Computed values

DFT-r2SCAN predicts that Ac2ThNi4 [P6/mmm] has a net magnetic moment μ of 0.0 μ_B/atom. When NaAs4O6Br (Pnma) is measured, the volume is 16.65 Å³/atom (diffraction). vdW-DF3-opt2 gives NaAs4O6Br [R3m] a volume per atom of 18 Å³ per atom. DFT-HSE06 predicts that niobium dioxide bromide [P21/m, no. 11] has a calculated smallest valence-to-conduction band separation at the same k-point of 2.82 eV. r2SCAN+rVV10 predicts that rubidium germanium triiodide [P212121, no. 19] has a ρ_calc of 4.69 g cm⁻³, an energy relative to competing phases of -16 meV atom⁻¹ and an atomisation energy per atom of 2.74 eV/atom. DFT-r2SCAN predicts that phosphoryl nitride [I212121, no. 24] has a ρ_calc of 2.72 g cm⁻³, an energy relative to competing phases of -56 meV atom⁻¹ and an atomisation energy per atom of 4.96 eV/atom. DFT-r2SCAN predicts that BaLa2O2F4 [P4/nmm] has an electronic part of the relative permittivity at the r²SCAN level of 3.00. DFT-r2SCAN predicts that Mg2Zr4C5 [P-3m1, no. 164] has a net magnetic moment μ of 0.0 μ_B/atom. DFT-r2SCAN gives Ti3OsGa5H [P-6, no. 174] (spin-unpolarized) a volume per atom of 14 Å³ per atom. PBE predicts that Rh/Re(0001) under +1.5% strain at 180 °C has a mean d-band energy of -1.97 eV, a minimum exchange energy with the second layer of 0.62 eV, an adsorption energy of CO of -1.56 eV and a M-CO stretch of top-site CO of 449 cm⁻¹. Experimentally, KSnF3 (P-1) has a volume of 19.00 Å³/atom (293 K, diffraction). DFT-r2SCAN gives potassium trifluorostannate(II) [Pnma, no. 62] a volume per atom of 19 Å³ per atom. When CaF2 (Fm-3m) is measured, the smallest direct gap is 12.1 eV (far-UV reflectance). DFT-HSE06 predicts that α-calcium difluoride has a calculated smallest valence-to-conduction band separation at the same k-point of 9.80 eV. DFT-r2SCAN gives ThTcRuP2 [P4/nmm, no. 129] a ρ_calc of 9.72 g cm⁻³, an energy relative to competing phases of 45 meV atom⁻¹, an atomisation energy per atom of 6.07 eV/atom and a N(E_F) of 0.56 per eV per atom. DFT-r2SCAN gives Zr3Ga5 [Cmcm, no. 63] a net magnetic moment μ of 0.0 μ_B/atom. DFT-r2SCAN gives SmPd2Au3 [Imm2, no. 44] a volume per atom of 19 Å³ per atom. r2SCAN+U gives KCo3O6 [P-31m, no. 162] a maximum atomic magnetic moment μ_max of 1.04 μ_B, a magnetisation μ_0M of 0.00 T and an E(lowest non-FM order) − E(FM) of -17 meV per magnetic atom. r2SCAN+rVV10 gives BaIBr [Pnma] a net magnetic moment μ of 0.0 μ_B/atom. DFT-r2SCAN predicts that CaRhGe [P4/nmm, no. 129] has a ρ_calc of 5.91 g cm⁻³, an atomisation energy per atom of 4.62 eV/atom and a N(E_F) of 0.466 per eV per atom. DFT-r2SCAN gives BeCo2O4 [Fd-3m, no. 227] a ρ_calc of 5.62 g cm⁻³, an energy relative to competing phases of 18 meV atom⁻¹ and an atomisation energy per atom of 5.30 eV/atom. a learned potential, which relaxed it where DFT didn't predicts that ordered Ba0.75Sr0.25Al2 [P4mm, no. 99] has a V (MLIP-relaxed) of 27.81 Å³ per atom, a MLFF formation energy at the MLFF-optimized geometry of -0.290 eV/atom and a MLIP E_hull (MLIP-relaxed structure) of 20 meV atom⁻¹. DFT-r2SCAN predicts that Mg4Rh4Pd3P6 [Pm-3n] has a volume per atom of 15 Å³ per atom. DFT-r2SCAN gives zirconium silicon telluride [P4/nmm, no. 129] a formation energy of -0.9 eV/atom. DFT-r2SCAN gives Na2ScO2F [P-3m1] a ρ_calc of 3.35 g cm⁻³, an energy relative to competing phases of 2 meV atom⁻¹ and an atomisation energy per atom of 5.18 eV/atom. In the lab, NaNO2 (Imm2) shows a density of 2.168 g/cm³ (β, 298 K). r2SCAN+rVV10 gives ferroelectric sodium nitrite a ρ_calc of 2.27 g cm⁻³ and an atomisation energy per atom of 3.88 eV/atom. In experiments on As2S3 (P-1), the volume is 24.42 Å³/atom (diffraction). r2SCAN+rVV10 predicts that anorpiment (As2S3) [P-1] has a volume per atom of 25 Å³ per atom.